Calculated properties

formula; space group; case; functional; remark; result; experiment
BaPdO3; C2/m; -; r2SCAN; -; relative total energy (P63mc phase taken as zero) 0.44 meV atom⁻¹; -
TaZr2TiN4; Cmmm; -; r2SCAN; -; "volumetric mass density 8.732 g/cm3; ⟨d_NN⟩ 2.225 Å; average distance from the Ta site to its 6 nearest neighbors 2.240 Å"; -
tetragonal perovskite SrHfO₃; -; (110) biaxial strain, ε = -1.5%; r2SCAN; without LO-TO splitting; top zone-centre optical mode 864 cm⁻¹; -
CrSbF₆; R3̄; strained +1.5% in shear between [11̄00] and [0001]; r2SCAN; "doubtful: it relaxed to a cell whose proportions differ from the given one's by over 8%; without LO-TO splitting"; top zone-centre optical mode 565 cm⁻¹; -
Bi₂GeO₅; Cmc2₁; (001) biaxial strain, ε = +1%; r2SCAN; -; "unit cell dimension a 15.88 Å; unit-cell parameter b 5.574 Å; lattice constant c 5.380 Å; volumetric mass density 7.958 g/cm3; ⟨d_NN⟩ 1.956 Å; shortest O–X distance (X in the first shell) 1.735 Å"; Bi2GeO5 (Cmc21): a = 15.667, b = 5.493, c = 5.376 Å (diffraction, on the paper's own axes)
MgCd₃Se₃Te; P3m1; -; PBEsol; -; volume 29.1 Å³/atom; -
GdOF; R3̄m; -; r2SCAN0; -; computed band gap 7.60 eV; -
Rb₅InC₂O₆F₂; Pm; -; HSE06; doubtful; hole eff. mass (directional harmonic avg.) 2.132 m_e; -
MnGaSi; I4/mmm; +2% biaxial strain in the (001) plane, other dimensions held; SevenNet-0 (machine-learned potential); -; softest optical mode frequency at q = 0 (negative if unstable) 58.06 cm⁻¹; -
InAl₃P₃Sb; P3m1; -; PBEsol; without LO-TO splitting; top zone-centre optical mode 442 cm⁻¹; -
W₂Co₃Al; Cmmm; (001) biaxial strain, ε = -1.2%; r2SCAN; -; volume 12.2 Å³/atom; -
SrTiN₂; R3̄m; -; PBEsol; -; softest optical mode frequency at q = 0 (negative if unstable) -141.7 cm⁻¹; -
LiYS2; P4/mmm; -; PET-MAD-S 1.6 (machine-learned potential); -; volume 20.3 Å³/atom; -
Ga₃AlN₂P₂; P3m1; keeping the Ga₃AlN₂As₂ lattice; PET-OMat-S (machine-learned potential); -; softest optical mode frequency at q = 0 (negative if unstable) 65.78 cm⁻¹; -
BeCd2S3; P3m1; -; r2SCAN; -; "softest optical mode frequency at q = 0 (negative if unstable) 26.81 cm⁻¹; one-third of the trace of the high-frequency dielectric tensor 5.358; direction-averaged n(0) 2.315"; -
B₂CTe; I4̄2d; under 5 GPa; r2SCAN; -; volume 11.2 Å³/atom; -
TiTe; I41md; -; r2SCAN; -; volume 21.2 Å³/atom; TiTe (P63/mmc): volume 20.34 Å³/atom (diffraction)
Cu₂ZnGeTe₄; I4̄2m; uniaxial strain ∥ [100]: +1.5%; PBEsol; -; softest optical mode frequency at q = 0 (negative if unstable) 51.29 cm⁻¹; -
Sc₃HfZr₂Ni₆; C2/m; -; HISS; -; computed band gap 0.00 eV; -
NiAs-type IrSn; P63/mmc; at 1.5 GPa; GAM; -; softest optical mode frequency at q = 0 (negative if unstable) 104.2 cm⁻¹; -
BaRaCaSeO6; F-43m; -; PBEsol+D3(BJ); -; "softest optical mode frequency at q = 0 (negative if unstable) 109.9 cm⁻¹; one-third of the trace of the high-frequency dielectric tensor 4.279; direction-averaged n(0) 2.069; birefringence n_∥ − n_⊥ relative to the optic axis 0.000"; -
Tl₂Au₂Se₃S; Amm2; uniaxial strain ∥ [010]: -1.2%; PBEsol; -; "density of states N(E) averaged over approximately E_F ± 0.2 eV 0.116 states/eV per atom; ΔE vs. the undeformed cell 0.283 meV atom⁻¹; stress along the uniaxial loading direction (positive for tension) -0.304 GPa"; -
L12 Ni₃Sn; -; +1.6% [001] uniaxial strain, lateral dimensions fixed; PET-OMAD-S (machine-learned potential); -; softest optical mode frequency at q = 0 (negative if unstable) 141.4 cm⁻¹; -
MgAgAl₄; C2/m; (001) biaxial strain, ε = +0.8%; PBEsol; -; softest optical mode frequency at q = 0 (negative if unstable) 81.09 cm⁻¹; -
VAuAl; P6₃/mmc; -; r2SCAN-L; not the ground state; net magnetization 0.84 μB per atom; -
HfSiC₂; Pmc2₁; -; B3LYP; -; computed minimum direct band gap 1.578 eV; -
Nb2TeSe3; P3m1; -; HISS; -; computed band gap 0.00 eV; -
K3ClBr2; P-3m1; -; PBEsol+SOC; -; computed band gap 4.28 eV; -
Rh₃ZnGa₂; P4/mmm; -; r2SCAN+SOC; -; computed band gap 0.00 eV; -
Zr₂MoAu; Fm3̄m; keeping the Ti₂MoAu lattice; MS2; -; computed band gap 0.00 eV; -
Hf₂NbSb; P4/mmm; -; TPSS; -; ΔH_f -0.37 eV/atom; -
Ga₄B₃P₇; R3m; keeping the Ga₄B₃As₇ lattice; HSE06; -; computed band gap 1.47 eV; -